We ran PBEsol on CdF₃H₃Ti (Pmmm) ([010] axis strained uniaxially by +2.4%) and found that its volume is 15.3 Å³ per atom. When rock-salt CTa is calculated with rev-vdW-DF2, the volume is 11.1 Å³ per atom. In the lab, it shows a volume of 11.04 Å³/atom (diffraction).